Calculations on BiTeF [R-3m] with PET-MAD-S 1.6 (machine-learned potential) yield an elastic stiffness c44 of 9.30 GPa and a Poisson's ratio νH in the Hill approximation of 0.362.
Calculations on Mg2Pd [I4/mmm] (in the unit cell of Ti2Pd) with HSE06 yield a lowest zone-centre optic mode frequency (negative when imaginary) of 211.0 cm⁻¹.
Calculations on CuAu-type NbIr (-1.6% (110) biaxial strain) with vdW-DF-cx yield a near-Fermi-level density of states (DOS, window half-width ≈ 0.2 eV) of 0.783 states/eV per atom, a ⟨vF⟩ of 6.253 10⁵ m/s, a strain-induced change in total energy of 8.785 meV per atom and an average in-plane stress (tensile positive) of -5.403 GPa.
With r2SCAN, we obtain for Sr2AlAsO6 [Fm-3m] a shear modulus (VRH average) of 133.5 GPa, an aggregate Young's modulus Y (VRH) of 323.9 GPa, a Poisson's ratio νH in the Hill approximation of 0.213, a longitudinal sound speed in the polycrystalline material of 7.961 km/s and an aggregate shear-wave velocity VS of 4.809 km/s.
With PET-OMAD-S (machine-learned potential), we obtain for In3Ga2AsSb4 [R3m] (-2.25% uniaxial strain along [0001]) a lowest zone-centre optic mode frequency (negative when imaginary) of 25.69 cm⁻¹.
Calculations on C40 CrSi2 [P6222] with PET-OMat-S (machine-learned potential) yield a direction-averaged lattice contribution to the thermal conductivity at room temperature of 19.66 W/m-K, an in-plane (⊥ c) lattice thermal conductivity at room temperature of 18.07 W/m-K, a c-axis component of the lattice thermal conductivity tensor at room temperature of 22.84 W/m-K and an isotropic average of the lattice thermal conductivity tensor at room temperature in the absence of isotopic disorder of 20.45 W/m-K. Measurements on CrSi2 (P6222) find a thermal conductivity of 10.6 W/(m K) (293 K), a thermal conductivity of 10.5 W/(m K) (single crystal, in the basal plane, 300 K, less the electrons' part) and a thermal conductivity of 14.5 W/(m K) (single crystal, along c, 300 K, less the electrons' part).
With HSE06, we obtain for Ti3MoSi2Ge2 [Pmm2] a mean atomic volume of 15.2 Å3/atom.
Calculations on Sr2PbS3 [P-3m1] with r2SCAN yield an electron effective mass m* of 0.35 m0.
Calculations on Nb2N [R-3m] (at 8 GPa) with PBEsol yield a lowest zone-centre optic mode frequency (negative when imaginary) of 160.7 cm⁻¹.
With r2SCAN, we obtain for Sr2Mg2Au2Si3Ge [C2] a formation enthalpy of -0.54 eV/atom.
With LDA, we obtain for CdGa4Sb4Se [R3m] a mean atomic volume of 27.8 Å3/atom.
With PET-MAD-S 1.6 (machine-learned potential), we obtain for TaTiPd2Cu2Al2 [P-4m2] a mean atomic volume of 14.5 Å3/atom.
With HISS, we obtain for Cd2TiSe2S2 [Fmm2] a calculated Eg (direct) of 3.098 eV.
Calculations on La2CuAl3 [Cm] with rev-vdW-DF2 yield a near-Fermi-level density of states (DOS, window half-width ≈ 0.2 eV) of 0.560 states/eV per atom.
Calculations on Ca3Tl3SeS2Cl3 [Cm] (uniaxial strain ∥ [100]: +2%) with rVV10 (remark: without LO-TO splitting) yield an ω_max(Γ) of 239 cm⁻¹.
With MACE-MPA-0+D3(BJ) (machine-learned potential), we obtain for CaAgSeCl [R-3m] (+1.5% (0001) biaxial strain) a mean atomic volume of 24.3 Å3/atom.
With PBEsol, we obtain for Zr5TaIr2 [P-4m2] (on the lattice of Ti5TaIr2) an electrical resistivity at 300 K of 29.3 micro-ohm cm.
Calculations on ScRhNiLi [F-43m] with HSE06 yield an elastic stiffness c44 of 51.82 GPa, a Poisson's ratio νH in the Hill approximation of 0.329, a longitudinal sound speed in the polycrystalline material of 5.160 km/s, an aggregate shear-wave velocity VS of 2.604 km/s and a Debye temperature ΘD from the average sound velocity of 360.9 K.
With MACE-MPA-0 (machine-learned potential), we obtain for YP5 [P2_1/m] (uniaxial strain ∥ [010]: +1.6%) a lowest zone-centre optic mode frequency (negative when imaginary) of 88.71 cm⁻¹.
With HSEsol, we obtain for AgTi5 [P-6m2] a calculated band-gap energy of 0.00 eV.
Calculations on Mg2Hg2Zn3Te7 [R3m] with PET-OMat-S (machine-learned potential) (remark: without LO-TO splitting) yield an ω_max(Γ) of 260 cm⁻¹.
With r2SCAN, we obtain for Zr3PdAl3Si2 [P-62m] a phonon resistivity ρph perpendicular to c at room temperature of 116.8 micro-ohm cm, a ρph(300 K) along c of 152.4 micro-ohm cm, an electron-phonon interaction constant lambda of 1.063 and an electron MFP at room temperature of 2.094 nm.
Calculations on Cd2HgSe3 [Imm2] with HSE06 yield a calculated Eg (direct) of 0.919 eV.
With r2SCAN+D3(BJ), we obtain for HfZrS3Te [P3m1] (-0.75% (0001) biaxial strain) a lowest zone-centre optic mode frequency (negative when imaginary) of 25.24 cm⁻¹.